{"compound": "tetragonal MoMnFeAl", "space_group": "P4mm", "method": "r2SCAN", "calculated VBM–CBM gap [eV]": 0.00}
{"compound": "tetragonal Mg2Sc2Cu", "space_group": "I4/mmm", "method": "HSE03", "calculated VBM–CBM gap [eV]": 0.00}
{"compound": "rhombohedral AuGaSe2", "space_group": "R-3m", "system": "at the lattice parameters of AuAlSe2", "method": "LDA", "calculated VBM–CBM gap [eV]": 0.00}
{"compound": "monoclinic SnSi3", "space_group": "Cm", "system": "biaxial ε∥ = +3%, (001) plane", "method": "r2SCAN-L", "calculated VBM–CBM gap [eV]": 0.41}
{"compound": "ZrPdTe4", "space_group": "P-3m1", "method": "LDA", "calculated VBM–CBM gap [eV]": 0.00}
{"compound": "MgPb3Ga4O10", "space_group": "P1", "method": "GW (G0W0@r2SCAN)", "calculated VBM–CBM gap [eV]": 4.30}
{"compound": "rhombohedral Sb", "space_group": "R-3m", "system": "+1% biaxial strain in the (11-20) plane, other dimensions held", "method": "PBEsol+SOC", "calculated VBM–CBM gap [eV]": 0.00, "lab value": "unstrained Sb (amorphous): band gap = 0.1 eV"}
{"compound": "rhombohedral SrCaNCl", "space_group": "R3m", "method": "r2SCAN+D4", "calculated VBM–CBM gap [eV]": 2.42}
{"compound": "monoclinic La3Y3Bi3Te2Se", "space_group": "Cm", "system": "at 2 GPa", "method": "HSE06", "calculated VBM–CBM gap [eV]": 0.00}
{"compound": "SrP4", "space_group": "P21/c", "method": "HISS", "calculated VBM–CBM gap [eV]": 1.14}
{"compound": "cubic Li3TaSe4", "space_group": "P-43m", "system": "at the lattice parameters of Li3TaS4", "method": "DD-RSH-CAM", "calculated VBM–CBM gap [eV]": 4.52}
{"compound": "TaRe", "space_group": "Pm-3m", "method": "MS2", "calculated VBM–CBM gap [eV]": 0.00}
{"compound": "orthorhombic HfPdGeSi", "space_group": "Pmn21", "method": "PBEsol", "calculated VBM–CBM gap [eV]": 0.00}
{"compound": "tetragonal YZnGa2", "space_group": "P4/mmm", "method": "HSE06", "calculated VBM–CBM gap [eV]": 0.00}
{"compound": "hexagonal Au3In", "space_group": "P63/mmc", "method": "MS-PBEl", "calculated VBM–CBM gap [eV]": 0.00}
{"compound": "rhombohedral HfSH2", "space_group": "R3m", "method": "HSE12s", "calculated VBM–CBM gap [eV]": 1.05}
{"compound": "TaRu2Si", "space_group": "P4/mmm", "method": "WC", "calculated VBM–CBM gap [eV]": 0.00}
{"compound": "tetragonal ScMnAu4", "space_group": "P4/mmm", "method": "PBEsol", "calculated VBM–CBM gap [eV]": 0.00}
{"compound": "cubic BaSiF6", "space_group": "Fm-3m", "method": "rSCAN", "calculated VBM–CBM gap [eV]": 7.76}
{"compound": "hcp Ag", "space_group": "P63/mmc", "system": "biaxial ε∥ = +2%, (11-20) plane", "method": "v2-sregTM", "calculated VBM–CBM gap [eV]": 0.00, "lab value": "unstrained Ag (Fm-3m): band gap = 0 eV (a metal, no gap)"}
{"compound": "Be2PAt", "space_group": "I-42d", "method": "r2SCAN", "calculated VBM–CBM gap [eV]": 1.79}
{"compound": "CaMnRhP2", "space_group": "I-4m2", "method": "r2SCAN+rVV10", "calculated VBM–CBM gap [eV]": 0.00}
{"compound": "trigonal CdTiSeO6", "space_group": "P312", "system": "at the lattice parameters of CdTiTeO6", "method": "B3LYP", "calculated VBM–CBM gap [eV]": 2.92}
{"compound": "trigonal Zn8Se5Te3", "space_group": "P3m1", "method": "HSE06", "calculated VBM–CBM gap [eV]": 1.45}